Computed values

- MgGeNAs (space group P3m1), on the lattice of MgGeNSb: PBEsol (remark: without LO-TO splitting) highest optical phonon frequency at Γ 652 cm^-1
- La2NP (space group R-3m), +1% biaxial strain in the (0001) plane: PBE (remark: without LO-TO splitting) highest optical phonon frequency at Γ 340 cm^-1
- Zn₃SSeTe (space group P3m1), (112̄0) plane strained biaxially by -1.5%: PBE calculated direct gap Eg,dir 0.366 eV
- HgCaGeSb₂ (space group P6̄m2), (0001) plane strained biaxially by -2.4%: r2SCAN unit-cell edge length a 4.439 Å, lattice parameter c 18.21 Å, volumetric mass density 5.953 g cm⁻³, average distance from each atom to its closest neighbor 2.874 Å, distance from mercury to the closest atom in its first coordination shell 2.774 Å, longest Hg bond length in the first coordination shell 2.818 Å
- Fe₂Th (space group Fd3̄m): PET-OMat-S (machine-learned potential) volume 16.7 Å3/atom [experimental value: Fe2Th (I4/mmm): volume = 26.69 Å³/atom (diffraction)]
- lanthana (La₂O₃) (space group P3̄m1): PBE lowest ω_opt(Γ) (< 0 if imaginary) 96.91 cm^-1
- InAgAsCl (space group P3m1), (0001) plane strained biaxially by +2%: LDA volume 27.1 Å3/atom
- Zn₃Mg₄O₇ (space group R3̄m), (0001) plane strained biaxially by +2.4%: optB88-vdW electron effective mass m* 0.32 m_0
- Cd₂Cs₂Sb₂SeS₅ (space group Cm): LDA volumetric mass density 4.826 g cm⁻³, average distance from each atom to its closest neighbor 2.674 Å, unit-cell edge length a 15.03 Å, unit-cell parameter b 4.085 Å, lattice parameter c 10.91 Å, β angle of the conventional unit cell 91.41 °
- vanadium disulfide (VS₂), 2D form, uniaxial strain εyy = +3%, y in-plane and ⊥ shortest lattice vector: PBEsol (remark: doubtful) strain energy per atom 7.633 meV per atom
- NaSb (space group P4/mmm), on the lattice of NaBi: PBE+D3 lowest ω_opt(Γ) (< 0 if imaginary) 89.62 cm^-1
- CuMnO2 (space group C2/m), +1.5% uniaxial strain along [010], other dimensions held: SevenNet-l3i5 (machine-learned potential) strain energy per atom 1.665 meV per atom, uniaxial stress (tension positive) 2.905 GPa
- lead(II) iodide (PbI₂), 2D form: SCAN IP 6.57 eV
- MoVTaC₃ (space group P3m1): MACE-MPA-0 (machine-learned potential) (remark: without LO-TO splitting) highest optical phonon frequency at Γ 616 cm^-1
- nickel disilicide (NiSi₂) (space group Fm3̄m), (110) plane strained biaxially by -2.4%: LDA D(E) averaged from about 0.2 eV below to about 0.2 eV above EF 0.289 states/eV per atom, average band velocity magnitude at EF 6.373 10⁵ m/s, strain energy per atom 12.72 meV per atom
- Hf3Ti2Ga3 (space group P63/mcm), +0.8% biaxial strain in the (0001) plane: r2SCAN magnetic moment 0.21 μB per atom
- NbHfN₂ (space group P4/mmm), lattice parameters set to HfZrN₂ values: PBEsol B0 239 GPa
- Ge₂As₂Te₅ (space group P3̄m1), at 0.5 GPa: PBE (remark: doubtful: the gap is so narrow that the bands may be inverted) hole effective mass (harmonic mean over directions) 0.051 m_0
- α-silicon nitride: PBE0 calculated bandgap 6.86 eV [experimental value: optical gap = 5.6 eV (powder, diffuse reflectance edge)]
- B1 sodium chloride: PBEsol (remark: without LO-TO splitting) highest optical phonon frequency at Γ 167 cm^-1 [experimental value: NaCl (Fm-3m): highest zone-centre phonon = 164 cm⁻¹ (film, far-infrared transmission)]
- Zn₃MgSe₂Te₂ (space group P3m1): LDA electron effective mass m* 0.12 m_0
- trichromium silicide (Cr₃Si) (space group Fm3̄m): PET-OMat-S (machine-learned potential) G_Hill 90.11 GPa, VRH Young's modulus 227.4 GPa, elastic tensor component C11 235.3 GPa, elastic tensor component C12 121.0 GPa, elastic tensor component C44 122.2 GPa, Poisson's ratio (Hill) 0.262 [experimental value: Cr3Si (Pm-3n): shear modulus = 137 GPa, Young's modulus = 351 GPa, Poisson's ratio = 0.286]
- ScHf2TaO8 (space group I-4), +3% biaxial strain in the (001) plane: PBEsol volume 11.2 Å3/atom
- BaSr2O3 (space group P-3m1), -1% uniaxial strain along [0001]: PBEsol mean transverse normal strain 0.286 %
- W6C5 (space group C2/m): LDA volume 10.7 Å3/atom
- scandium aluminate (ScAlO₃) (space group P4/mbm): PBE electron effective mass m* 0.82 m_0
- Ruddlesden-Popper barium orthostannate (space group I4/mmm), (001) plane strained biaxially by -1.5%: PBEsol strain energy per atom 5.105 meV per atom, ⟨σ∥⟩ (tension positive) -3.235 GPa
- B2 NiMn (space group Pm3̄m): PBEsol magnetic moment 2.15 μB per atom
- Ti₃Lu₄O₁₂ (space group R3̄), at 16 GPa: r2SCAN calculated direct gap Eg,dir 3.174 eV
- Cu₃Ru₃Sc₂C₂ (space group P4mm): revPBE (remark: doubtful: it includes the strain energy of another functional's geometry) energy relative to the P4̄m2 ordering -18.48 meV per atom
- W₃TaS₈ (space group Pmm2), (010) plane strained biaxially by -1%: r2SCAN D(E) averaged from about 0.4 eV below to about 0.4 eV above EF 0.237 states/eV per atom
- BTO (BaTiO₃) (space group Amm2): HSE03 calculated direct gap Eg,dir 3.732 eV [experimental value: BaTiO3 (P4mm): smallest direct gap = 3.05 eV (298 K, optical absorption)]